Simulation summary

| Formula | Space group | Case | Method | Remark | Result | experiment |
|---|---|---|---|---|---|---|
| Cs$_{2}$ZnI$_{4}$ (dicesium zinc tetraiodide) | P2$_{1}$/m, no. 11 | - | HSE06 hybrid DFT | - | computed min. direct gap 4.215 eV | - |
| MnBiAsO5 | P-1 | - | DFT (PBEsol) | - | magnetization M 0.00 μB/atom | - |
| CaOF | C2/m, no. 12 | - | PBEsol+D3(BJ)-ATM | doubtful | hole effective mass (harmonic mean over directions) 7.850 mₑ | - |
| Mg$_{7}$S$_{5}$SeTe | R3m, no. 160 | - | MACE-MPA-0 (machine-learned potential) | - | ΔH$_{f}$ -1.28 eV/atom | - |
| Ag$_{5}$Pd$_{4}$ | C2/m, no. 12 | (001)-plane biaxial strain: +1.5% | DFT (PBEsol) | - | cell volume per atom 15.8 Å3/atom | - |
| Ga$_{6}$Al$_{5}$ScLa$_{3}$ | F222, no. 22 | - | DFT (PBEsol) | - | ΔH$_{f}$ -0.54 eV/atom | - |
| SiO$_{2}$ (silicon(IV) oxide) | P6$_{3}$22, no. 182 | -2.4% [0001] uniaxial strain, lateral dimensions fixed | rigid-ion Morse (force field) | doubtful | E$_{strain}$ 7.191 meV atom⁻¹; uniaxial stress (tension positive) -5.510 GPa | - |
| Zn2SnAs3 | Cm | Cm order | MACE-MPA-0 (machine-learned potential) | - | ΔH$_{f}$ -0.13 eV/atom | - |
| Bi4S3Te3 | Cm | -3% biaxial strain in the (0001) plane | rev-vdW-DF2 | doubtful: it relaxed to a cell whose proportions differ from the given one's by over 8% | electron band mass 0.18 mₑ | - |
| HgCu$_{2}$GeS$_{4}$ | C2, no. 5 | - | WC | doubtful: the gap is so narrow that the bands may be crossed or inverted | computed E$_{gap}$ 0.02 eV | HgCu2GeS4 (high-temperature orthorhombic, Pmn21): band gap 1.6 eV |
| NbSrNO$_{2}$ | P4/mmm, no. 123 | - | PET-MAD-S 1.6 (machine-learned potential) | - | G$_{VRH}$ 112.5 GPa; Hill Young's modulus E$_{H}$ 278.5 GPa; structural energy difference relative to the Ima2 form 84.65 meV atom⁻¹; isotropic Poisson ratio (VRH) 0.238; longitudinal sound velocity v$_{l}$ (polycrystalline) 7.579 km s⁻¹; polycrystalline shear wave velocity 4.446 km s⁻¹ | - |
| hexagonal tungsten mononitride | P-6m2, no. 187 | +1.5% [0001] uniaxial strain | PET-OMAD-S (machine-learned potential) | - | cell volume per atom 10.2 Å3/atom | unstrained WN (P-6m2): volume 10.23 Å³/atom (diffraction) |
| Pb$_{3}$Ir$_{2}$RuSc$_{3}$ | P-62m, no. 189 | - | PET-OMAD-S (machine-learned potential) | - | cell volume per atom 18.9 Å3/atom | - |
| IrTiSr$_{2}$O$_{6}$ | C2/m, no. 12 | - | DFT (PBEsol) | without LO-TO splitting | highest-frequency Γ mode without LO–TO splitting 810 cm⁻¹ | - |
| AlAgSiSe$_{4}$ | I-4, no. 82 | - | SevenNet-0 (machine-learned potential) | - | lowest zone-center optical phonon frequency (negative if imaginary) 47.46 cm⁻¹ | - |
| RhRb$_{5}$SO$_{2}$ | P4/mmm, no. 123 | - | SevenNet-l3i5+D3(BJ) (machine-learned potential) | - | elastic stiffness coefficient c$_{44}$ 4.64 GPa; isotropic Poisson ratio (VRH) 0.342; longitudinal sound velocity v$_{l}$ (polycrystalline) 3.227 km s⁻¹; polycrystalline shear wave velocity 1.580 km s⁻¹; Debye temperature (elastic) 167.7 K | - |
| Ca3Sc4O9 | R3 | - | DD-r2SCANH | - | computed min. direct gap 6.663 eV | - |
| B-Ta2O5 | C2/c | -4.5% uniaxial strain along [100], other dimensions held | GW (G0W0@r2SCAN) | - | computed E$_{gap}$ 5.00 eV | unstrained Ta2O5 (phase not stated): band gap 4.0 eV (approximate) |
| Co$_{3}$Ir$_{3}$W$_{2}$ | P-6m2, no. 187 | - | PBEsol+DMFT | - | maximum long-time d-shell magnetic moment in the paramagnetic phase 0.323 Bohr magnetons; maximum instantaneous local moment of a d shell 1.492 Bohr magnetons; quasiparticle mass enhancement 1.448 | - |
| PbSi$_{6}$C$_{3}$Ge$_{4}$ | R3m, no. 160 | - | PET-MAD-S 1.6 (machine-learned potential) | - | G$_{VRH}$ 50.63 GPa; Hill Young's modulus E$_{H}$ 129.5 GPa; elastic stiffness coefficient c$_{11}$ 165.3 GPa; elastic stiffness coefficient c$_{12}$ 60.48 GPa; elastic stiffness coefficient c$_{13}$ 55.42 GPa; elastic stiffness coefficient c$_{33}$ 211.5 GPa | - |
| ordered Mg$_{0.25}$Zn$_{0.75}$Se | P-43m, no. 215 | - | evGW0@r2SCAN | - | computed E$_{gap}$ 3.20 eV | - |
| C$_{5}$H$_{4}$N$_{2}$O$_{3}$S$_{2}$ | P-1, no. 2 | under an applied pressure of 1 GPa | rVV10 | - | cell volume per atom 10.4 Å3/atom | C5H4N2O3S2 (P-1) at ambient pressure: volume 11.38 Å³/atom (293 K, diffraction) |
| InCaSi | P6$_{3}$/mmc, no. 194 | under an applied pressure of 2 GPa | r2SCAN+SOC | - | density of states within about 0.2 eV of the Fermi energy 0.378 states/eV per atom | - |
| SnGe$_{6}$Se$_{3}$Te$_{4}$ | R3m, no. 160 | - | r2SCAN+rVV10 | - | ΔH$_{f}$ -0.12 eV/atom | - |
| Ag2CuAu9 | C2/m | +0.75% biaxial strain in the (100) plane | DFT (PBEsol) | - | density of states within about 0.4 eV of the Fermi energy 0.270 states/eV per atom; E$_{strain}$ 1.110 meV atom⁻¹; avg. in-plane stress (+ = tension) 1.468 GPa | - |
| AgRu$_{4}$MoNb$_{2}$ | P4/mmm, no. 123 | (001)-plane biaxial strain: -1% | optB88-vdW | - | density of states within about 0.2 eV of the Fermi energy 0.859 states/eV per atom | - |
| Ni$_{2}$PdCo$_{3}$ | Amm2, no. 38 | - | DFT (PBEsol) | - | cell volume per atom 11.2 Å3/atom | - |
| SrRuTeO6 | P312 | -2.25% biaxial strain in the (0001) plane | HSE06 hybrid DFT | - | a 5.101 angstrom; cell length c 5.501 angstrom; D$_{calc}$ 5.522 g/cc; average nearest-neighbor distance 1.990 angstrom; shortest O nearest-neighbour distance 1.916 angstrom; distance from O to its farthest first-shell neighbor 1.968 angstrom | - |
| LiK$_{2}$Rb$_{3}$P$_{2}$ | R-3m, no. 166 | - | PET-OMat-S+D3(BJ) (machine-learned potential) | - | elastic stiffness coefficient c$_{11}$ 31.61 GPa; elastic stiffness coefficient c$_{12}$ 15.40 GPa; elastic stiffness coefficient c$_{13}$ 2.89 GPa; elastic stiffness coefficient c$_{33}$ 32.08 GPa; elastic stiffness coefficient c$_{44}$ 2.93 GPa | - |
| SrScS2 | R-3m | - | r2SCAN meta-GGA | - | cell volume per atom 21.8 Å3/atom | - |
| Mg6Ir2Ag | P-3m1 | - | HSE06 hybrid DFT | - | cell volume per atom 17.0 Å3/atom | - |
| zincblende mercury(II) telluride | - | - | r2SCAN meta-GGA | - | structural energy difference relative to the P42/mnm form -46.17 meV atom⁻¹ | - |